Calculated properties

Q: What does vdW-DF give for intermetallic Au$_{5}$AgSn$_{6}$ [P$\bar{3}$m1, trigonal]?
A: The volume is 26.2 Å^3/atom.

Q: What does PBE give for MnPtAs (manganese platinum arsenide) [F$\bar{4}$3m, cubic] (ferromagnetically ordered)?
A: The total magnetic moment per atom is 1.34 μB per atom.

Q: What does Buckingham (force field) give for O$_{2}$Ti (anatase) (uniaxial ε_[001] = -2.25%, ε$_{⊥}$ = 0)?
A: The lowest optical-branch frequency at the BZ center (negative for an imaginary mode) is 229.5 cm^-1.

Q: What does PBE+U give for Sr$_{2}$Zn$_{2}$MnF$_{12}$ (strontium zinc manganese fluoride) [P$\bar{1}$, triclinic]?
A: The a is 5.736 angstrom, the unit-cell edge length b is 6.345 angstrom and the length of lattice vector c is 7.551 angstrom.

Task: estimate the PBEsol result for Li$_{2}$TaNbO$_{6}$ (lithium tantalum niobium oxide) [R3, rhombohedral] (+3% strain applied along the [0001] axis).
Answer: hole effective mass m$_{h}$* harmonically averaged over directions 1.799 m₀

Task: estimate the LDA result for CuS (copper sulfide) [P4$_{2}$/mmc, tetragonal] (-1% strain applied along the [110] axis).
Answer: volume 17.0 Å^3/atom
Experimentally, unstrained CuS (P63/mmc) has a volume of 17.01 Å³/atom (diffraction).

Task: estimate the r2SCAN result for Hf2Ti3N5 [C2/m].
Answer: volume 10.4 Å^3/atom

Task: estimate the MACE-MPA-0 (machine-learned potential) result for intermetallic IrAl$_{5}$ [C2/m, monoclinic].
Answer: enthalpy of formation -0.28 eV atom⁻¹